Simulation summary

## cubic Ca-Ag compound Ca3Ag in No. 221
r2SCAN results
volume: 32.2 Å³/atom

## cubic Ge3N4 in No. 220
PBEsol results
volume: 11.3 Å³/atom

## CaFe2PAs in I4mm
LDA results
volume: 14.4 Å³/atom

## SiSn in F-43m
PET-OMat-S (machine-learned potential) results
volume: 28.0 Å³/atom

## trigonal MgAl2H8 (magnesium aluminum hydride) in No. 164
LDA results
volume: 11.9 Å³/atom

## B20 RhGe
PET-OMat-S (machine-learned potential) results
volume: 14.9 Å³/atom
measured: RhGe (Pnma): volume 15.01 Å³/atom (diffraction)

## rhombohedral Al-Ru compound AlRu in No. 166
MACE-MPA-0 (machine-learned potential) results
volume: 13.6 Å³/atom
measured: AlRu (Pm-3m): volume 13.39 Å³/atom (diffraction)

## tetragonal SrTiO3 in No. 140
PET-OMAD-S (machine-learned potential) results
volume: 11.7 Å³/atom
measured: volume 11.84 Å³/atom (diffraction)

## monoclinic Ru-Pt compound RuPt in No. 12
PBEsol results
volume: 14.2 Å³/atom

## hexagonal PdNiSi (palladium nickel silicide) in No. 189
PBEsol results
volume: 12.3 Å³/atom

## Ti4Fe3Co in Im-3m
PET-OMat-S (machine-learned potential) results
volume: 13.0 Å³/atom

## cubic Al3GaAs4 (aluminum gallium arsenide) in No. 215
PBEsol results
remark: doubtful
volume: 22.9 Å³/atom

## Pt3PdSi4 in P21/m
r2SCAN results
volume: 15.0 Å³/atom

## gamma-TiCu in No. 129
PBEsol results
volume: 13.9 Å³/atom
measured: volume 14.22 Å³/atom (diffraction)

## hcp Pd in P63/mmc
r2SCAN results
volume: 15.0 Å³/atom
measured: Pd (Fm-3m): volume 14.75 Å³/atom (diffraction)

## monoclinic Fe-Ni compound Fe3Ni2 in No. 12
MACE-MPA-0 (machine-learned potential) results
volume: 11.6 Å³/atom

## InGaSSe in R3m
SevenNet-0+D3(BJ) (machine-learned potential) results
volume: 25.5 Å³/atom

## monoclinic ZrWN2O2 in No. 12
PBEsol results
volume: 13.9 Å³/atom

## TiHf2NbC4 in C2/m
PET-MAD-S 1.6 (machine-learned potential) results
volume: 11.5 Å³/atom

## orthorhombic CuAlSe2 (copper aluminum selenide) in No. 38
rev-vdW-DF2 results
volume: 20.4 Å³/atom
measured: CuAlSe2 (I-42d): volume 21.54 Å³/atom (diffraction)

## rhombohedral Ba2HF3 in No. 160
PBEsol results
volume: 19.6 Å³/atom

## orthorhombic Al4AsSb3 in No. 25
PBEsol results
volume: 27.5 Å³/atom

## orthorhombic Ga3AsBi2 in No. 44
PBEsol results
volume: 28.5 Å³/atom

## TiN (titanium nitride)
MEAM (force field) results
volume: 9.6 Å³/atom
measured: volume 9.51 Å³/atom (diffraction)

## delta′-LiAl3 in No. 221
PET-MAD-S 1.6 (machine-learned potential) results
volume: 16.0 Å³/atom

## rock-salt ZnO in Fm-3m
MACE-MPA-0 (machine-learned potential) results
volume: 10.2 Å³/atom
measured: ZnO (P63mc): volume 11.90 Å³/atom (298 K, diffraction)

## monoclinic In3GaAlP2As3 in No. 8
PBEsol results
volume: 24.8 Å³/atom

## monoclinic In4Se3S in No. 8
PBE+D3(BJ) results
volume: 28.5 Å³/atom

## Y6TaNbO14 in C2/m
PBEsol results
volume: 12.9 Å³/atom

## monoclinic Sb3GaSe3STe2 in No. 8
vdW-DF-C09 results
volume: 26.8 Å³/atom

## rhombohedral SiC in No. 166
PBE results
volume: 11.1 Å³/atom
measured: SiC (R3m): volume 10.36 Å³/atom (diffraction)

## Sc2PdCdZn2 in Amm2
PBEsol results
volume: 17.4 Å³/atom